Simulation summary

[r²SCAN] Bi₃O₄Cl [C2/c]: formation energy per atom = -1.3 eV/atom
[revPBE] hexagonal Mn5Si3 [P63/mcm]: formation energy per atom = -0.3 eV/atom; vs experiment: formation enthalpy = -200.9 kJ/mol (298 K)
[PBE0] CsCl-type CsAu: formation energy per atom = -0.3 eV/atom
[vdW-DF3-opt2] magnetite (Fe3O4) [Fd-3m]: formation energy per atom = -1.4 eV/atom; vs experiment: formation enthalpy = -1118.4 kJ/mol (magnetite, α, 298 K)
[OFR2] γ-Si₃N₄ [Fd3̄m]: formation energy per atom = -1.0 eV/atom; vs experiment: formation enthalpy = -776 kJ/mol (powder, oxide melt drop solution calorimetry)
[vdW-DF3-opt2] C15 ScAl2 [Fd-3m]: formation energy per atom = -0.5 eV/atom; vs experiment: formation enthalpy = -0.4892 eV/atom (reaction calorimetry)
[BEEF-vdW] UO [Fm-3m]: formation energy per atom = -2.4 eV/atom
[LDA+U] NaCl-type SmTe, 4f electrons not frozen in the core: formation energy per atom = -1.8 eV/atom
[revTPSS] hexagonal P4O10 [R3c]: formation energy per atom = -2.0 eV/atom; vs experiment: formation enthalpy = -3009.9 kJ/mol, or -2.2283 eV/atom (H (hexagonal))
[revTPSS] rutile FeF₂ [P4₂/mnm]: formation energy per atom = -1.9 eV/atom; vs experiment: formation enthalpy = -168 kcal/mol, or -2.43 eV/atom (rutile)
[PET-MAD (a learned potential that was trained on r²SCAN), at its own relaxed structure and not DFT's] IrS₂ [Pnma]: formation energy per atom = -0.5 eV/atom; vs experiment: formation enthalpy = -133.1 kJ/mol (298.15 K)
[r²SCAN+rVV10] CrVO4-type InVO₄: formation energy per atom = -2.3 eV/atom